Calculated properties

- SiO₂ (silica), O PKA, α-quartz type, PKA coordinated by 2 Si, 180-atom supercell, 0 K, recoil direction [0.1 0.09 -0.19 1], 54° from the direction to a bonded neighbor, impact parameter 1.3 Å with the Si atom 1.0 Å ahead, PKA energy 15.7 eV, single trajectory: r2SCAN molecular dynamics kinetic energy of the primary knock-on atom at 2.45 fs 13.99 eV, kinetic energy of the primary knock-on atom at 4.09 fs 12.02 eV, kinetic energy of the primary knock-on atom at 5.8 fs 10.51 eV, kinetic energy of the primary knock-on atom at 8.6 fs 9.01 eV, kinetic energy of the primary knock-on atom at 12.76 fs 6.33 eV, kinetic energy of the primary knock-on atom at 18.91 fs 3.19 eV
- H-covered Si(001)-2×1, strained by +3.0% in its plane, neutral Al atom on Si's site, 2.51 nm² cell: RPBE//r2SCAN+rVV10 (remark: r2SCAN+rVV10 missed its lab check) E_seg(9→6), negative = favourable -0.01 eV, segregation energy from the ninth atomic layer to the top atomic layer, with that site's H gone to the gas as ½ H2 (negative if favourable) -0.23 eV
- tetragonal HfSiO₄ (hafnium silicate) (I4₁/amd), hydrogen–hydrogen defect pair (Hᵢ–Hᵢ), charge -2, C2 symmetry, local vibrational mode: the highest of 4, shared by the defect's H and H: HSE06 at r2SCAN's lattice mode frequency (harmonic) 2150 cm^-1
- first intermediate in the aqueous cleavage of the Si-O bond of Si(OH)-O at a corner of the cage Si4O6, whose other corners bear H (a cluster model of SiO2) by water, 3 further explicit waters, in pure water, associative path; at this point: adduct: B3LYP-D4/C-PCM distance between the central Si and the leaving O 1.690 Å
- marcasite-type nickel diantimonide, lattice parameters ordered b > a > c: r2SCAN lattice constant a 5.186 Å, lattice constant b 6.311 Å, c-axis length 3.875 Å [experimental value: a = 5.17, b = 6.31, c = 3.83 Å (on the paper's own axes)]
- ZnInGaO4 (R3m), interstitial P: r2SCAN (remark: a lower state may be missing) number of unpaired electrons (q = +5) 0.0, number of unpaired electrons (q = +4) 1, number of unpaired electrons (q = +3) 0.0
- reaction of HBr with GeH₂(OH)–TeGeH₃ (model compound for GeTe) that cleaves the Ge–Te linkage in aqueous solution, with 3 extra waters treated explicitly, 1 mol L⁻¹ preassembled etchant, direct pathway involving no adduct: LC-ωPBE-D3(BJ)/SMD//B3LYP-D4 (remark: this method missed its lab check; the vibrations don't confirm a saddle) overall free-energy barrier ΔG‡ (25 °C, largest climb from the reactants or any earlier minimum) 62.2 kJ/mol, log10 of the pseudo-first-order Eyring rate constant per bond in s⁻¹ at 25 °C and 1 mol/L preassociated etchant 1.9
- non-crystalline Si₃N₄ with 4.3 surface NH₂ and 4.3 surface NH per square nanometer, MoO2Cl2 adsorbed on a full inhibitor layer of acetylacetone (enol) (bound by Hacac + NH2* → C5H7O2* + NH3; 3.4 per nm²), less one molecule per cell,, in-plane cell area 1.16 nm², pressure of the gas 10 Pa: transition-state theory on rev-vdW-DF2//r2SCAN+rVV10 (remark: not checked against measurements; one patch of a glass that a learned potential made; the slab has a lower form; with estimated vibrations) log10(θ) at adsorption-desorption equilibrium for the intact molecule, 400 °C, reactions ignored -8.2
- aqueous cleavage of the As-O bond of As(OH)2-OAs(OH)2 (a cluster model of the native oxide of a III-V compound of As) by OH⁻, 3 additional explicit waters, etchant concentration 1 mol/L, direct mechanism with no adduct formation, alternative to the lowest-energy path located: ωB97M-V/C-PCM//B3LYP-D4 (remark: this method missed its lab check) overall free-energy barrier ΔG‡ (25 °C, largest climb from the reactants or any earlier minimum) 68.4 kJ/mol
- reaction cyclo[CCHCHCHCHCH]* → cyclo[CCCHCHCHCH]* + H* on Si-terminated Mo₃Si(110): rev-vdW-DF2 dTS(C-H), breaking bond 1.62 Å, ν‡ (magnitude of the imaginary frequency, fixed slab) 911 cm^-1, net charge on the adsorbate at the saddle point (Bader partitioning) -1.11 e, change in forward activation energy on including zero-point energy -0.16 eV
- t-zirconia, chromium substituting for zirconium (Cr(Zr)), at the chemical-potential limit giving the lowest formation energy, Δμ(Cr) = -4.49 eV, Δμ(Zr) = -8.96 eV (elemental references): r2SCAN with HSE06 band edges (remark: not checked against measurements) E_form at the VBM (q = +2) -2.44 eV, E_form at the VBM (q = +1) -0.64 eV, E_form at the VBM (q = 0) 1.30 eV, E_form at the VBM (q = -1) 3.97 eV, E_form at the VBM (q = -2) 8.61 eV, E_form at the VBM (q = -3) 14.64 eV
- a free-standing (0001) film of 2 cation layers cut from wurtzite (P63mc) GaN, 2×2 cell, with 3 × (F⁻ added on the positive face and H⁺ added on the negative face) per 35 Å² cell: r2SCAN+rVV10 (remark: not checked against measurements) average bond length of 3-fold coordinated N at the negative polar surface 1.88 Å, mean Bader charge qB of nitrogen with 3 cation neighbours at the negatively polarised face -1.61 e, mean metal–NH distance for NH bonded to 3 metal atoms at the negative polar face 1.96 Å, mean Bader charge of μ_3-NH on the face at the negative end of the polarization -1.10 e
- gaseous SiH2(NEtMe)⁺, singlet, cation of: (ethylmethylamido)dihydridosilicon: ωB97X-D3(BJ) ZPVE 3.532 eV
- hydrogen-terminated silicon (111) with one hydrogen atom on each outermost silicon atom, O atom (in C5H3F6O2; bonded to H and C; donating an H bond to O) of reacted hexafluoroacetylacetone (enol) (turned into C5H3F6O2 (with H from the slab, on Si)), adsorbed at a surface density of 0.87 × 10¹⁴ per cm²: HSE06 ΔSCF on r2SCAN+rVV10 geometries (remark: its lab check passed, but had no case like this; other products may be lower) O 1s core-level binding energy (CLBE, from the surface's pre-adsorption vacuum level, aligned to one measured peak) 538.17 eV
- an O vacancy with added 2 H near the interface of amorphous Al2O3 on amorphous In3GaZn2O8, 2.6 Å into the amorphous In3GaZn2O8 from interface 1: TASK (remark: one site in one model; shallow levels aren't counted; the passivant doesn't stay bonded at the defect; the defect moves or rebonds away from this site; includes a wider rearrangement of the stack) q(EF = E_VBM), a-In₃GaZn₂O₈ 4 e, defect charge state with the Fermi level at the conduction band edge of amorphous In₃GaZn₂O₈ 2 e
- gaseous SOF, name: fluorooxosulfur: PBE0-D3(BJ)//ωB97X-D3(BJ) (remark: this method's mean absolute error is over its lab check's limit) AEA 1.21 eV
- Sc(Me-amd)2 adsorbed on Al/Sc-terminated Al3Sc(111), Me-amd: N,N'-dimethylacetamidinate: RPBE//rev-vdW-DF2 (remark: the same calculation in rev-vdW-DF2 missed its lab check) formation energy (reference phases: Sc(s), CH₄(g), NH₃(g), H₂(g)) 7.76 eV
- reaction cyclo[CCCHCHCH]* → CCHCHCHC* on Mo/Si-terminated tetragonal MoSi2(110): harmonic transition-state theory on rev-vdW-DF2 (remark: this method missed its lab check on barriers; a much lower path may exist) log10 of the forward rate constant in s⁻¹ at 200 °C -5.5, log10 of the forward rate constant in s⁻¹ at 300 °C -1.9, log10 of the forward rate constant in s⁻¹ at 400 °C 0.6, decadic logarithm of the backward rate coefficient in s⁻¹ at 300 °C 1.0
- SiICH₂CHCH₂(ads) → SiCH₂CHCH₂(ads) + I(ads) on CoSi(100) with mixed Co/Si termination: RPBE//rev-vdW-DF2 (remark: not checked against measurements) reaction energy relative to isolated adsorbed species, without coadsorbate interactions 0.20 eV
- clean Ge(100)-p(2×2) with buckled dimers vs. amorphous SiO₂ with 4.1 OH/nm², initial uptake of SiHCl3 with no inhibitor, p_precursor = 10 Pa: transition-state theory on r2SCAN+rVV10 (no better than guessing on published processes) (remark: this method missed its lab check on sticking probabilities; first steps on ideal surfaces, not a film's selectivity; one patch of a glass that a learned potential made; the limits are for a further step that takes 1 s or no time; the slab has a lower form; this approach missed its lab check on selectivity) lower limit of the log10 uptake rate ratio (bare Ge/SiO₂) at 500 °C 1.0, lower limit of the log10 uptake rate ratio (bare Ge/SiO₂) at 600 °C -0.3, upper limit at 500 °C of log10(uptake rate on bare Ge / uptake rate on SiO₂) 2.7, upper limit at 600 °C of log10(uptake rate on bare Ge / uptake rate on SiO₂) 2.6
- isolated Pt atom on pristine Pnma-NiSi(010) (b < a, c): RPBE (remark: the same calculation in r2SCAN+rVV10 missed its lab check on barriers; probably depends on the cell's size; the thin slab distorts; the surface is metastable, as it has a lower form) lowest hopping diffusion barrier 0.544 eV, surface migration energy by the hopping mechanism, second easiest direction 2.018 eV
- the Ti adatom on Al/Ti-terminated L10 TiAl(101), ideal cut: RPBE (remark: not checked against measurements; uses lower magnetic states in which it wasn't relaxed) effective formation energy for the stoichiometric composition of the bulk at 300 °C, relative to that bulk 1.29 eV
- gas-phase dissociative electron attachment e⁻ + iBu → C3H6 + CH3⁻, parent molecule: isobutyl radical: PBE0-D3(BJ)//ωB97X-D3(BJ) (remark: not checked against measurements) thermodynamic energy threshold E_thr at 0 K 1.13 eV
- reaction RuCp2* → Ru(cyclo[CCHCHCHCH])(Cp)* + H* on Al-terminated RuAl(100) precovered with 22.3 Ru per nm², cell cross-section 1.61 nm^2: r2SCAN+rVV10//rev-vdW-DF2 (remark: the same calculation in rev-vdW-DF2 missed its lab check on clean surfaces' barriers; the barrier may be far too high, as the path may not begin at the reactant's lowest pose; the program warned about an electronic state; the search may have missed a lower arrangement of the layer) energy of the activated complex relative to the reactant in the gas phase -4.44 eV